Crystal; Space group; System; Functional; Remark; Result; experiment
HfZrSi2O8; Pmmm; on the lattice of HfZrGe2O8; GGA-PBE; -; "avg. NN distance rNN 1.962 angstrom; mean distance between the silicon site and the 6 closest atoms 1.971 angstrom"; -
In3Cu; P4/mmm; -; GGA-PBEsol; -; mean magnitude of the group velocity on the Fermi surface 9.913 10⁵ m/s; -
PtSc5Sb3; P6_3/mcm; in the Sc5NiSb3 lattice; LDA; -; density of states within about 0.4 eV of the Fermi energy 0.927 states/eV per atom; -
ScInO3; R3c; -; GGA-PBE; doubtful: it includes the strain energy of another functional's geometry; formation energy per atom -2.6 eV/atom; -
Ta2LuYO8; C2; -1.2% isotropic strain within the (001) plane; r²SCAN; -; "longest Y–neighbour distance in the first coordination sphere 2.427 angstrom; strain component in the direction normal to (001) 1.047 %"; -
Cu3TeS3Cl; R3m; (0001) in-plane biaxial strain of +3%, no out-of-plane cell relaxation; GGA-PBEsol; -; "avg. NN distance rNN 2.323 angstrom; distance from chlorine to the closest atom in its first coordination shell 2.460 angstrom; longest Cl–neighbour distance in the first coordination sphere 2.460 angstrom"; -
Bi2Te2S; R-3m; +1.2% biaxial strain in the (0001) plane; PET-OMAD-S+D3(BJ) (machine-learned potential); -; lowest optical-branch frequency at the BZ center (negative for an imaginary mode) 43.08 cm⁻¹; -
In9MgLa2; P-3m1; +3% isotropic strain within the (0001) plane; r²SCAN; doubtful; energy difference ΔE with respect to the unstrained lattice 15.01 meV per atom; -
WMoSeTe3; P3m1; +2.4% biaxial strain in the (0001) plane; rev-vdW-DF2; -; "cell parameter a 3.571 angstrom; c-axis length 13.67 angstrom; ρ_calc 8.159 g/cm^3; avg. NN distance rNN 2.696 angstrom; distance from molybdenum to the closest atom in its first coordination shell 2.592 angstrom; longest Mo–neighbour distance in the first coordination sphere 2.753 angstrom"; -
ScGa2AlO6; Cm; -; GGA-PBEsol; -; "ρ_calc 4.672 g/cm^3; avg. NN distance rNN 1.849 angstrom; cell parameter a 12.47 angstrom; unit-cell parameter b 3.080 angstrom; c-axis length 5.839 angstrom; interaxial angle β in the conventional cell 103.0 deg"; -
FeNbTe3; P21/m; spins alternating (010) planes; GGA-PBE; doubtful: it includes the strain energy of another functional's geometry; total energy with respect to the ferromagnetically initialised solution 29.97 meV per Fe atom; -
Li5Sn7; I4mm; -; PET-MAD-S 1.6 (machine-learned potential); -; V/N 23 Å³/atom; -
BiInO2; P4mm; -; PBE+D3(BJ); -; formation energy per atom -1.0 eV/atom; -
Zn4Te3Se; Pm-3m; -; LDA; -; V/N 21 Å³/atom; -
SbGaSe2Te; Cm; -0.5% biaxial strain in the (100) plane; vdW-DF-cx; -; density of states within about 0.2 eV of the Fermi energy 0.317 states/eV per atom; -
SnTiBa2O6; P4/mmm; uniaxial strain ∥ [110]: +4.5%; LAK; -; V/N 14 Å³/atom; -
KLaTi2O6; I-42m; -; PET-OMat-S (machine-learned potential); -; V/N 12 Å³/atom; -
hexagonal Li3P; P63/mmc; +3% biaxial strain in the (0001) plane, other dimensions held; GW (G₀W₀@PBEsol); -; calculated bandgap 1.6 eV; -
Al4CoTa; R-3m; -; GGA-PBE; doubtful; c-axis length 26.53 angstrom; -
CoCuRh4O8; F-43m; -; GGA-PBEsol; -; maximum atom-resolved spin moment 2.385 μ_B; -
Pb2ScTaO6; P4/mmm; -; MACE-MPA-0 (machine-learned potential); without LO-TO splitting; highest optical phonon frequency at Γ 734 cm⁻¹; Pb2ScTaO6 (Fm-3m): highest zone-centre phonon 830 cm⁻¹ (Raman scattering)
Nb2Ti2HfN5; R3m; uniaxial strain ∥ [0001]: -2%; GGA-PBE; -; V/N 10 Å³/atom; -
GaInO3; Cm; uniaxial strain ∥ [010]: -1.5%; HSE06@PBE; -; calculated bandgap 2.8 eV; unstrained GaInO3 (β-Ga2O3 type, C2/m): band gap 3.3 eV (approximate)
Mo3VC2; Pc; -; GGA-PBEsol; -; density of states within about 0.4 eV of the Fermi energy 0.576 states/eV per atom; -